First-principles data

We ran DFT-PBEsol on BaZrIn6 (space group #123) (+2% uniaxial deformation along [001], cell otherwise fixed) and found that its mean nearest-neighbor separation is 3.201 Å, its distance from barium to the closest atom in its first coordination shell is 3.280 Å and its longest Ba bond length in the first coordination shell is 3.467 Å.

When rock-salt YS (P = 1 GPa) is calculated with DFT-PBEsol, the V/N is 20.1 Å3/atom. Measurements on YS (Fm-3m) at ambient pressure find a volume of 20.65 Å³/atom (diffraction).

We ran DFT-PBEsol on PdFe (space group #12) and found that its density is 10.19 g/cm^3, its mean nearest-neighbor separation is 2.521 Å, its lattice constant a is 8.946 Å, its b-axis length is 2.707 Å, its unit-cell edge length c is 4.543 Å and its lattice angle β of the conventional cell is 106.0 degrees.

When Ge5Si (space group #164) is calculated with r2SCANh, the calculated bandgap energy is 0.71 eV.

When AlW3 (space group R-3m) is calculated with EAM (force field), the V/N is 16.5 Å3/atom.

We ran optB88-vdW on zinc-blende GaAs (space group #216) (+1.5% (001) biaxial strain) and found that its strain-induced change in total energy is 3.036 meV per atom and its mean biaxial stress (tension positive) is 1.444 GPa.

When ε-GaTe is calculated with MACE-MPA-0+D3(BJ) (machine-learned potential), the V/N is 29.0 Å3/atom. In the lab, GaTe (C2/m) shows a volume of 29.94 Å³/atom (diffraction).

We ran DFT-PBEsol on alpha-GeTe (-1% (11-20) biaxial strain) and found that its lattice constant a is 4.137 Å, its unit-cell edge length c is 10.38 Å, its density is 6.439 g/cm^3, its mean nearest-neighbor separation is 2.817 Å, its distance from tellurium to the closest atom in its first coordination shell is 2.817 Å and its longest Te bond length in the first coordination shell is 3.107 Å. Experimentally, unstrained GeTe (R3m) has a = 4.173, c = 10.691 Å (300 K, diffraction). Experimentally, unstrained GeTe (rhombohedral, low-temperature, R3m) has a density of 6.2 g/cm³ (experimental density).

We ran DFT-PBEsol on Na2BiNbO6 (space group #146) (constrained to the Na2TaNbO6 lattice) and found that its calculated bandgap energy is 1.50 eV.

When zinc-blende ZnS is calculated with DFT-PBEsol, the V/N is 19.2 Å3/atom. When it is measured, the volume is 19.78 Å³/atom (diffraction).

We ran DFT-PBEsol on InGaAlP3 (space group #156) (+1% (0001) biaxial strain) (remark: doubtful) and found that its static k value is 12.8.

We ran DFT (LDA) on Hf2Ag (space group #63) (remark: doubtful: it includes the strain energy of another functional's geometry) and found that its E − E(I4/mmm ordering) is 164.2 meV per atom.